First-principles data

At the PBEsol level, SnCo₂Mn (#225) (ε_biax = -3% in the (001) plane) shows a V/N of 12.6 Å3/atom. Measurements on unstrained SnCo2Mn (Fm-3m) find a volume of 13.57 Å³/atom (diffraction).

According to vdW-DF2, InGa3Sb2As2 (R3m) has a calculated bandgap of 0.00 eV.

According to HSE06, zincblende MgTe (+2% strain applied along the [110] axis) has a calculated bandgap of 3.17 eV. Experiment gives unstrained MgTe (F-43m) a band gap of 3.67 eV (2 K).

At the PBEsol level, AlIn₂ScN₄ (#65) (remark: doubtful) shows a hole effective mass (harmonic mean over directions) of 0.594 m_e.

According to PBEsol, Al₃As₂Bi (#156) has a calculated bandgap of 0.00 eV.

According to PBEsol, Pb₂Sb₂O₄BrCl (#38) (+0.8% strain applied along the [001] axis) (remark: without LO-TO splitting) has a maximum zone-center phonon frequency (no LO-TO splitting) of 550 cm-1.

According to HISS, Al₄Si (#87) has a V/N of 15.5 Å3/atom.

According to r²SCAN+D3(BJ)-ATM, Bi₂Se₂ICl (#8) has a formation energy of -0.69 eV per atom.

At the PBEsol level, Zn₃Al (#166) (ε_biax = -1.5% in the (0001) plane) (remark: without LO-TO splitting) shows a maximum zone-center phonon frequency (no LO-TO splitting) of 245 cm-1.

According to rVV10, 3R-MoTe₂ has a formation energy of -0.18 eV per atom. Experiment gives MoTe2 (P21/m) a formation enthalpy of -84 kJ/mol (powder, 298.15 K, quoted from O'Hare and Hope).

At the PBEsol level, Zn₂Au₂LaMg (#164) shows a D(E) averaged from about 0.2 eV below to about 0.2 eV above E_F of 0.592 states/eV per atom, a Hill-averaged shear modulus G_H of 17.26 GPa, a VRH Young's modulus of 48.54 GPa, an elastic stiffness coefficient c11 of 151.8 GPa, an elastic stiffness coefficient c12 of 85.77 GPa and an elastic stiffness coefficient c13 of 57.02 GPa.

According to PBEsol, InZnSr (#12) has a V/N of 25.6 Å3/atom.

At the PET-OMat-S (machine-learned potential) level, cubic Laves phase Cr₂Nb (-1.2% strain applied along the [110] axis) shows a lowest q = 0 optical phonon frequency ν_opt (minus sign if imaginary) of 188.9 cm-1.

At the LDA level, TiSiO₄ (#65) shows a hole effective mass (harmonic mean over directions) of 1.728 m_e, a Hill-averaged shear modulus G_H of 154.7 GPa, a VRH Young's modulus of 390.9 GPa, a Poisson's ratio from the Hill-averaged bulk and shear moduli of 0.264 and a longitudinal acoustic velocity (polycrystalline average) of 10.54 km s⁻¹.

At the r2SCAN level, ZrHfSiGeO₈ (#119) shows a direction-averaged optical dielectric constant of 3.927, a directionally averaged long-wavelength refractive index of 1.982 and an extraordinary minus ordinary refractive index of 0.073.

According to TM, famatinite-type Cu₃AsSe₄ has a formation energy of -0.04 eV per atom. Measurements on Cu3AsSe4 (I-42m) find a formation enthalpy of -157.2 kJ/mol (298 K, EMF).

According to LDA, Li₂RbSb (#160) has a calculated bandgap of 0.21 eV.

According to BEEF-vdW, TiSiC₂ (#115) has a hole effective mass (harmonic mean over directions) of 1.263 m_e, a Hill-averaged shear modulus G_H of 65.44 GPa, a VRH Young's modulus of 174.7 GPa, an elastic stiffness coefficient c11 of 342.8 GPa and an elastic stiffness coefficient c12 of 58.76 GPa.

At the BEEF-vdW level, BiSr₂Cl (#166) shows a Debye temperature from elastic constants of 142.9 K.

At the HSE06 level, Nb₂W₂SSe₇ (#156) shows a calculated bandgap of 0.00 eV.

According to r2SCAN, Ga₂ZnGeN₄ (#121) (ε_biax = +1.5% in the (001) plane) has a V/N of 11.5 Å3/atom.

At the PBEsol level, CuNa₂RbO₂ (#107) shows a formation energy of -1.12 eV per atom.

At the HSE06 level, InRhZrMg (#216) shows a D(E) averaged from about 0.2 eV below to about 0.2 eV above E_F of 0.432 states/eV per atom and a mean magnitude of the group velocity on the Fermi surface of 4.508 10⁵ m/s.

At the PET-MAD-S 1.6 (machine-learned potential) level, Si₃Se₄ (#55) shows a lowest q = 0 optical phonon frequency ν_opt (minus sign if imaginary) of 30.12 cm-1.